First-principles data

MnSn2 [I4/mcm] by PBE0 => volume per atom 22 A^3/atom; vs experiment: volume 19.94 Å³/atom (157 K, diffraction)
tungsten(VI) oxytetrachloride [I4] by PBE0 => enthalpy of formation -1.2 eV/atom; vs experiment: formation enthalpy -671.1 kJ/mol, or -1.159 eV/atom (tetragonal, 298 K)
B1 rubidium fluoride by r2SCAN => static dielectric constant 6; vs experiment: static permittivity 6.48 (293 K)
tetragonal lead titanium oxide by HSEsol => calculated E_gap 2.9 eV
thallous chloride [Pm-3m] by SCAN => zone-center TO phonon frequency 48.5 cm⁻¹; vs experiment: zone-centre TO phonon 63 cm⁻¹ (infrared reflectivity oscillator fit)
GdRh [Pm-3m] by optB86b-vdW => magnetization M 3.5 Bohr magnetons per atom; vs experiment: GdRh (phase not stated): saturation moment per atom 3.3 μB (4.2 K)
Ba2CuTeO6 [C2/m] by LDA => enthalpy of formation -2.1 eV/atom
A15 trivanadium silicide by RPBE => volume per atom 13 A^3/atom; vs experiment: volume 13.15 Å³/atom (diffraction)
stephanite (Ag5SbS4) by r2SCAN+D3 => calculated E_gap 1.1 eV; vs experiment: band gap 1.62 eV (stephanite, powder, diffuse reflectance spectroscopy)
9R-barium ruthenium trioxide [R-3m] by revPBE+D3 (remark: the same as without the splitting, since it is a metal in revPBE+D3) => highest Γ phonon frequency (with NAC) 624 cm⁻¹
ZrSnS3 [Pnma] by HSE06+D3 (remark: the highest of several in any direction) => longitudinal optical phonon frequency at the Γ point 359 cm⁻¹
TaNi3 [P21/m] by RPBE => enthalpy of formation -0.3 eV/atom
rhombohedral antimony(III) iodide by LDA => volume per atom 38 A^3/atom; vs experiment: volume 42.20 Å³/atom (diffraction)
dodecacalcium hepta-aluminate [I-4] by r2SCANh (remark: the highest of several in any direction) => longitudinal optical phonon frequency at the Γ point 945 cm⁻¹
B2 PdAl [Pm-3m] by PBE+D3 => enthalpy of formation -0.9 eV/atom; vs experiment: PdAl (phase not stated): formation enthalpy -180 kJ/mol, or -0.95 eV/atom
tetragonal terbium orthophosphate by revPBE+D3 => K0 144 GPa
3C-SiC [F-43m] by r2SCAN => isotropic modulus of rigidity 203 GPa, aggregate Young's modulus 469 GPa, isotropic Poisson ratio ν 0.156, C11 414 GPa, C12 134 GPa, C13 134 GPa; vs experiment: shear modulus 192 GPa (zinc blende (3C, beta), quoted earlier experiment), Young's modulus 390 GPa (β, zincblende, approximate), Poisson's ratio 0.14 (3C (β)), C11 390 GPa (cubic), C12 142 GPa (cubic)
Na2CdGe2Se6 [Cc] by HSE06 => calculated smallest direct band-gap energy Eg,dir 2.48 eV
alpha-strontium metatantalate by SCAN => a-axis length 11.006 Å, cell parameter along the b axis 7.606 Å, cell length c 5.602 Å; vs experiment: a = 11.013, b = 7.632, c = 5.621 Å (diffraction, on the paper's own axes)
tetragonal ADA (ADA) by vdW-DF2 => enthalpy of formation -0.8 eV/atom; vs experiment: formation enthalpy -1052 kJ/mol (298 K)
2H-tin(IV) sulfide by B3LYP (remark: it relaxed far from the starting structure) => calculated smallest direct band-gap energy Eg,dir 2.99 eV; vs experiment: smallest direct gap 2.88 eV (CdI2 type (C6), direct transition, optical absorption)
Cs2ZnGe3S8 [P21/c] by PBE0 (remark: it relaxed far from the starting structure) => calculated E_gap 4.1 eV; vs experiment: Cs2ZnGe3S8 (phase not stated): band gap 3.32 eV
niobium metal by optB88-vdW => volume per atom 18 A^3/atom; vs experiment: volume 17.98 Å³/atom (diffraction)
strontium monoaluminate [P21] by LDA => enthalpy of formation -3.4 eV/atom; vs experiment: formation enthalpy -2325 kJ/mol (298 K, Barin's thermochemical tables)
alamosite (lead(II) metasilicate) by HSE06+D3 => calculated E_gap 4.2 eV
lithium copper vanadate [Imma] by BLYP (remark: it relaxed far from the starting structure; of the electrons alone, at long wavelengths) => refractive index (RI) 2.35, birefringence δ 0.584
cubic perovskite potassium tantalum oxide by r2SCANh => K0 216 GPa; vs experiment: bulk modulus 235 GPa (cubic perovskite, adiabatic)
lacunar spinel GaV4S8 [F-43m] by optB86b-vdW => volume per atom 17 A^3/atom; vs experiment: volume 17.34 Å³/atom (diffraction)
metallic rhodium by r2SCAN+rVV10 => isotropic modulus of rigidity 169 GPa, aggregate Young's modulus 426 GPa, isotropic Poisson ratio ν 0.259, C11 464 GPa, C12 211 GPa, C13 211 GPa; vs experiment: shear modulus 153 GPa, Young's modulus 379 GPa (fcc), Poisson's ratio 0.26 (fcc, 298 K, annealed), C11 412.6 GPa (single crystal, 300 K), C12 193.5 GPa (single crystal, 300 K)
cobalt difluoride [P42/mnm] by r2SCAN+D4 (remark: in its own antiferromagnetic order) => magnetization M 0.0 Bohr magnetons per atom
hexagonal InGaO3 [P63/mmc] by optB88-vdW => a-axis length 3.354 Å, cell length c 12.180 Å; vs experiment: a = 3.31, c = 12.039 Å (diffraction)
wurtzite-stannite CZSiS, with r2SCAN cell and atomic positions by r2SCANh => calculated E_gap 2.5 eV; vs experiment: band gap 2.97 eV (wurtz-stannite, 300 K, indirect)